YAgS2O8 in Amm2 was studied in DFT (LDA) (remark: doubtful), where its direction-averaged hole mass mh (harmonic mean) equals 1.489 m0.
Within r²SCAN+rVV10, TiPI in P3m1 is found to have a direction-averaged hole mass mh (harmonic mean) of 0.462 m0.
Within RPBE, Li2In2SiGe3O12 in P1 is found to have a direction-averaged hole mass mh (harmonic mean) of 2.836 m0.
AgAuO in Cmme was studied in DFT-PBE, where its direction-averaged hole mass mh (harmonic mean) equals 0.304 m0.
α-SnSe in Pnma was studied in rev-vdW-DF2, where its direction-averaged hole mass mh (harmonic mean) equals 0.454 m0. Experiment gives it a hole mass of 0.2 m_e (orthorhombic Pnma (layered, black-phosphorus-like), Shubnikov-de Haas oscillations).
Within vdW-DF-cx, Cd4Sb6ICl in C2 is found to have a direction-averaged hole mass mh (harmonic mean) of 0.603 m0.
Na5AgF6 in P2/m was studied in DFT-PBEsol (remark: doubtful), where its direction-averaged hole mass mh (harmonic mean) equals 8.720 m0.
Al2TeSe in R3m was studied in PBE+D3(BJ), where its direction-averaged hole mass mh (harmonic mean) equals 0.342 m0, its Hill shear modulus equals 17.77 GPa, its isotropic Young's modulus in the Voigt–Reuss–Hill (VRH) scheme equals 44.01 GPa, its elastic stiffness coefficient c11 equals 81.38 GPa and its elastic stiffness coefficient c12 equals 20.82 GPa.
Within DFT-PBE, Cs2PbSnI6 in P4/mmm is found to have a direction-averaged hole mass mh (harmonic mean) of 0.069 m0.
Ba2TiPbO6 in Amm2 was studied in PW91, where its direction-averaged hole mass mh (harmonic mean) equals 1.242 m0.
Li2VSbO6 in P4/m was studied in DFT-PBE, where its direction-averaged hole mass mh (harmonic mean) equals 1.632 m0.
Cu2InAlO4 in C2/m (-0.5% biaxial strain in the (001) plane) was studied in DFT-PBEsol (remark: doubtful), where its direction-averaged hole mass mh (harmonic mean) equals 3.228 m0.